First-principles data

PET-OMat-S (machine-learned potential) gives orthorhombic MgSiN2 [Pna21] (-1.2% uniaxial strain along [010]) a volume per atom of 11 Å3/atom. GFN1-xTB (tight binding) predicts that monoclinic ZrGeSi4N8 [Pm] has a volume per atom of 12 Å3/atom. In the lab, FeNi3 (Pm-3m) shows a volume of 11.14 Å³/atom (diffraction). EAM (force field) gives L12 FeNi3 a volume per atom of 10 Å3/atom. As measured, AlN (P63mc) has a volume of 10.43 Å³/atom (diffraction). DFT-PBEsol predicts that hexagonal AlN [P63/mmc] (started as NiAs type) has a volume per atom of 8 Å3/atom.